Computed values

Crystal, Symmetry, Method, V/N [Å³ per atom], lab value
MoSi2-type Zr2Pd, "I4/mmm, #139", r2SCAN meta-GGA, 20.0, volume 19.87 Å³/atom (diffraction)